compound & symmetry & system & method & theoretical band gap [eV] & experiment \\
\hline
Pd$_{3}$Y$_{2}$Zn & P4/mmm, no. 123 & (001) biaxial strain, ε = -1% & HSE06 & 0.0 & - \\
ordered Cd0.8Mg0.2Se0.1S0.1Te0.8 & P1, #1 & external pressure of 1.5 GPa & HSE06 & 1.8 & - \\
ZnMnZr$_{2}$ & P4/mmm, no. 123 & P = 5 GPa & HSE06 & 0.0 & - \\
CuLiMgSiSTe$_{3}$ & P1, no. 1 & - & r2SCANh & 2.1 & - \\
MoMgN$_{2}$ & P6$_{3}$/mmc, no. 194 & - & HSE12 & 1.5 & - \\
Ag$_{2}$Te$_{3}$ & Fdd2, no. 43 & +3.6% shear deformation between [001] and [100] & HSE06 & 0.5 & - \\
V$_{4}$NO & I4$_{1}$md, no. 109 & at the lattice parameters of Ti$_{4}$NO & r2SCAN & 0.0 & - \\
B2SbAs & Cm & +2% uniaxial strain along [100] & HSE12s & 1.1 & - \\
PbF$_{4}$ & C2/c, no. 15 & - & evGW0@PBEsol & 3.3 & - \\
Ag$_{3}$PSe$_{4}$ & P-43m, no. 215 & at the lattice parameters of Ag$_{3}$PS$_{4}$ & r2SCAN & 0.0 & - \\
In$_{7}$Te & Fm-3m, no. 225 & uniaxial strain ε = -1.5% along [110] & HSE06 & 0.0 & - \\
Cs$_{2}$TeO$_{2}$F$_{4}$ & I4/mmm, no. 139 & - & DD-r2SCANH & 8.2 & - \\
Zr$_{2}$Hf$_{2}$S$_{5}$Te$_{3}$ & Pm, no. 6 & uniaxial strain ε = -3.6% along [001] & rev-vdW-DF2 & 0.0 & - \\
AlGaO$_{3}$ & R3m, no. 160 & - & SCAN & 3.8 & AlGaO3 (alloy, R-3c): band gap = 6.45 eV (film, XPS energy-loss onset) \\
Al$_{3}$GaN$_{2}$P$_{2}$ & P3m1, no. 156 & (11-20) biaxial strain, ε = +0.75% & HSE12 & 0.2 & - \\
Sc3PSe2 & C2/c & on the lattice of Sc3PS2 & PBEsol & 0.0 & - \\